{"compound": "Cu5SbTe2", "space_group": "I4/mmm, tetragonal", "method": "rVV10", "elastic constant C33 [GPa]": 53.88, "elastic constant C44 [GPa]": 17.85, "Poisson's ratio (Hill average)": 0.327}
{"compound": "wurtzite GaAs", "space_group": "P63mc, hexagonal", "method": "DFT (PBEsol)", "volume [Å³/atom]": 22.6, "experiment": "GaAs (F-43m): volume = 22.59 Å³/atom (diffraction)"}